Simulation summary

| Formula | Space group | Case | Theory | Remark | Result | observed |
|---|---|---|---|---|---|---|
| ZrTiN2 | Pmmn | - | rSCAN | - | density of states within about 0.2 eV of the Fermi energy 0.381 states/eV per atom | - |
| ScCuIn | #216 | - | HSE12s | - | density of states within about 0.2 eV of the Fermi energy 0.855 states/eV per atom; mean magnitude of the group velocity on the Fermi surface 3.664 10⁵ m/s | - |
| Au5Al3 | Cmmm | - | DFT-HSE06 | - | cell volume per atom 16 Å3/atom | - |
| NbSe | P63/mmc | - | DFT-HSE06 | - | density of states within about 0.2 eV of the Fermi energy 0.603 states/eV per atom; mean magnitude of the group velocity on the Fermi surface 5.875 10⁵ m/s | - |
| Ti3Cu | #223 | - | EAM (force field) | - | cell volume per atom 16 Å3/atom | Ti3Cu (P4/mmm): volume 15.53 Å³/atom (diffraction) |
| MoRu | #221 | - | v2-sregTM | - | mean magnitude of the group velocity on the Fermi surface 4.104 10⁵ m/s | - |
| Ta2W4Ti | #166 | - | EAM (force field) | - | lowest zone-center optical phonon frequency (negative if imaginary) 112.0 1/cm | - |
| BaCd2O3 | Immm | - | MACE-MPA-0 (machine-learned potential) | - | lowest zone-center optical phonon frequency (negative if imaginary) -184.5 1/cm | - |
| SnAs3 | Pmm2 | - | HSEsol | - | cell volume per atom 22 Å3/atom | - |
| CuO | #160 | - | DFT-PBEsol | - | cell volume per atom 11 Å3/atom | CuO (C2/c): volume 10.13 Å³/atom (diffraction) |
| TlCu3S2 | #12 | - | DFT-HSE06 | - | enthalpy of formation -0.3 eV/atom | formation enthalpy -145.8 kJ/mol (298 K, EMF) |
| AlB2As3 | P3m1 | - | PET-OMat-S (machine-learned potential) | - | cell volume per atom 17 Å3/atom | - |
| HfCuGeSi | #129 | - | r2SCAN+SOC | - | density of states within about 0.2 eV of the Fermi energy 0.369 states/eV per atom | - |
| MgYIr2In2 | #164 | - | DFT-r2SCAN | - | cell volume per atom 20 Å3/atom | - |
| BaNbSbO6 | #8 | - | DFT-r2SCAN | - | maximum zone-centre vibrational frequency of the computational cell 838.9 1/cm; excess enthalpy over a mechanical mixture of C2/m BaNb2O6 and C2/m BaSb2O6 22.40 meV per atom | - |
| CoAl | #59 | - | DFT-HSE06 | doubtful: it relaxed to a cell whose proportions differ from the given one's by over 8% | density of states within about 0.2 eV of the Fermi energy 0.229 states/eV per atom; spin polarization ratio near the Fermi energy -33.66 %; largest local magnetic moment (spin contribution) 1.839 Bohr magnetons | - |
| NiPtCuAl | Pmmm | - | DFT-HSE06 | doubtful | mean magnitude of the group velocity on the Fermi surface 5.770 10⁵ m/s | - |
| LaScTa2O8 | C2 | - | evGW0@PBEsol | - | theoretical E_g^dir 6.088 eV | - |
| YTiPdCu | #216 | - | HISS | - | theoretical band-gap energy 0.0 eV | - |
| Ba2CrO4 | I4/mmm | - | DFT-PBEsol | - | enthalpy of formation -2.5 eV/atom | - |
| ordered MnCd0.5Hg0.5S1.5Se0.5 | #6 | at the lattice parameters of Zn2CdHgS3Se | DFT-PBEsol | - | lowest zone-center optical phonon frequency (negative if imaginary) 17.89 1/cm | - |
| thortveitite-type Sc2Ge2O7 | - | - | MACE-MPA-0+D3(BJ) (machine-learned potential) | - | lowest zone-center optical phonon frequency (negative if imaginary) -52.74 1/cm | - |
| Rb2SrIn | P4/mmm | - | DFT-PBEsol | - | enthalpy of formation 0.2 eV/atom | - |
| L12 PtNi3 | Pm-3m | - | r2SCAN+rVV10 | - | cell volume per atom 12 Å3/atom | - |
| CaBi2O6 | #162 | - | PBEsol+D3(BJ) | without LO-TO splitting | top zone-centre optical mode 546 1/cm | - |
| Si4C3Ge | #121 | under uniaxial strain of +1% in the [110] direction | DFT-r2SCAN | - | cell volume per atom 13 Å3/atom | - |
| CoSnSi | P21/m | - | DFT-PBEsol | without LO-TO splitting | top zone-centre optical mode 419 1/cm | - |
| TiNbZn6 | #123 | - | optB86b-vdW | - | cell volume per atom 15 Å3/atom | - |
| ZrSnO4 | #119 | - | DFT-HSE06 | - | theoretical band-gap energy 4.9 eV | - |
| YSc2In3Te6 | #12 | - | DFT-r2SCAN | - | average distance from Te to its 6 nearest neighbors 3.193 Å | - |
| HgZn2SeTe2 | #44 | - | WC | doubtful: the gap is so narrow that the bands may be inverted | electron effective mass 0.03 m₀ | - |
| LuTeCl | #129 | - | DFT-PBEsol | - | bulk modulus B_0 72 GPa | - |